At the TM level, Ru12Al2Ge (I4/m) (remark: doubtful: the average over energy may be far from the value at the Fermi level itself, and can even change the other way) shows a density of states within about 0.4 eV of the Fermi level of 1.148 states/eV per atom.

At the HSE06 level, β-tin monosulfide (biaxially strained by +1% in the (010) plane) shows an electron effective mass of 0.23 m_e. In experiments on unstrained SnS (orthorhombic, Pnma), the electron mass is 0.45 m_e (density-of-states).

At the PBEsol+DMFT level, Ni3Fe4 (I4/mmm, #139) shows a largest lasting moment of a d shell in the paramagnet of 2.331 μB and a largest instantaneous moment of a d shell of 2.615 μB.

According to BLYP+D3(BJ), SnMg2S4 (I-42m, #121) has a lowest optical phonon at the zone centre (negative if imaginary) of 109.1 cm⁻¹.

According to r²SCAN+rVV10, Pt2Cu3 (R-3m) has a density of states within about 0.2 eV of the Fermi level of 0.425 states/eV per atom.

At the MGGAC level, Al2Sc3N5 (I-4m2, #119) (cell parameters taken from Sc3Ga2N5) shows an electron effective mass of 0.91 m_e.

According to HSE06, Al2In3Sb3As2 (Cm, #8) (at 1 GPa) has a volume of 29.2 Å³/atom.

According to r²SCAN, Mo3W2Ta3 (Immm, #71) (uniaxial strain ∥ [010]: +1.6%) has a calculated band gap of 0.00 eV.

According to MACE-MPA-0 (machine-learned potential), Ni2Fe3Mn2 (I4mm, #107) has a volume of 11.2 Å³/atom.

According to r²SCAN, Ta7Ni (I4/mmm) has a volume of 17.2 Å³/atom.

According to LDA, BaGe6 (Cmcm, #63) has a calculated band gap of 0.00 eV.

At the r²SCAN level, CrB-type niobium monoboride (biaxially strained by +2% in the (010) plane) shows a volume of 11.8 Å³/atom. As measured, unstrained NbB (Cmcm) has a volume of 11.39 Å³/atom (diffraction).

According to PET-OMat-S+D3(BJ) (machine-learned potential), boron tribromide (P63/m, #176) (at 8 GPa) has an elastic constant C44 of 9.58 GPa and a Poisson's ratio (Hill average) of 0.320.

According to r²SCAN, AlCo2Mn (P4/mmm, #123) has a spin polarisation near the Fermi level of 35.99 %, a largest spin moment on one atom of 3.114 μB and an energy relative to the Fm-3m order of 28.89 meV/atom.

At the HSE06 level, orthorhombic bismuth selenide (biaxially strained by +0.75% in the (001) plane) shows a calculated smallest direct gap of 1.483 eV. Measurements on unstrained Bi2Se3 (tetradymite, R-3m) find a band gap of 0.27 eV (298 K).

According to r²SCAN, BiPdHf (P-62m, #189) has a density of 13.12 g/cm³, a mean distance to the nearest neighbour of 2.795 Å, a lattice constant a of 7.164 Å, a lattice constant c of 4.221 Å and a mean distance from the Bi site to its first shell of neighbours of 2.794 Å.

At the PBEsol level, GaMnInCl6 (P312, #149) (NSP calculation) shows a lattice constant a of 6.162 Å, a lattice constant c of 6.716 Å, a density of 3.400 g/cm³ and a mean distance to the nearest neighbour of 2.384 Å.

At the PET-OMat-S (machine-learned potential) level, β-Si3N4 (P63/m) (-1.6% uniaxial strain along [0001]) shows a volume of 10.5 Å³/atom. When unstrained Si3N4 (P63/m) is measured, the volume is 10.39 Å³/atom (150 K, diffraction).

According to PET-OMat-S (machine-learned potential), SnCd2La5 (I4/mcm, #140) (remark: without LO-TO splitting) has a highest zone-center phonon of 127 cm-1.

At the MACE-MPA-0 (machine-learned potential) level, Ag2SmGe2 (I4/mmm, #139) (biaxially strained by +2% in the (001) plane) shows a volume of 20.8 Å³/atom.

At the r²SCAN level, SnCdTi6 (Pmm2, #25) shows a density of 6.024 g/cm³, a mean distance to the nearest neighbour of 2.830 Å, a lattice constant a of 4.783 Å, a lattice constant b of 5.686 Å, a lattice constant c of 5.253 Å and a mean distance from the Cd site to its 12 nearest neighbours of 2.944 Å.

At the PET-OMat-S (machine-learned potential) level, Hf3TiRh4As4 (Pm) shows a volume of 16.1 Å³/atom.

At the HSE06 level, Mg6ZnGa2 (P-62m) shows a volume of 19.9 Å³/atom.

At the HSE06 level, Pb2SnSTe2 (P-3m1, #164) (remark: doubtful: it includes the strain energy of another functional's geometry) shows a formation energy of -0.41 eV/atom.

According to PBEsol, VAg3S3Te (R3m, #160) has a hole mass (harmonic mean over directions) of 0.602 m_e, a shear modulus (Hill average) of 11.61 GPa, a Young's modulus (Hill average) of 30.56 GPa, an elastic constant C11 of 47.83 GPa and an elastic constant C12 of 22.02 GPa.

According to B3PW91, Mg3P2O8 (Cmce) (+2% biaxial strain in the (001) plane) has a calculated smallest direct gap of 7.487 eV.

At the r²SCAN+rVV10 level, As2WTe3 (P-3m1) shows a density of states within about 0.4 eV of the Fermi level of 0.486 states/eV per atom.

At the WC level, FeRhCo2 (P4/mmm) shows a density of states within about 0.2 eV of the Fermi level of 1.346 states/eV per atom, a mean Fermi velocity of 2.772 10⁵ m/s, a spin polarisation near the Fermi level of -32.72 % and a largest spin moment on one atom of 2.716 μB.

According to LDA, TiIr (P4/mmm) (+1.6% uniaxial strain along [110], other dimensions held) has a density of states within about 0.2 eV of the Fermi level of 1.029 states/eV per atom, a mean Fermi velocity of 4.103 10⁵ m/s, an energy relative to the unstrained cell of 4.477 meV/atom and a uniaxial stress, positive in tension of 5.859 GPa.

At the r²SCAN-L level, Cu3SrBaO5 (C2/m, #12) (C2/m site ordering, fraction of unlike pairs = 80%) (remark: doubtful: it includes the strain energy of another functional's geometry) shows a formation energy of -1.62 eV/atom.

According to LDA, C14H24N2NiO15P4 (C2/c) (at 1 GPa) has a magnetic moment of 0.03 μB/atom.

According to LDA, HfGe2 (Cmcm) (remark: doubtful: it includes the strain energy of another functional's geometry) has a formation energy of -0.57 eV/atom.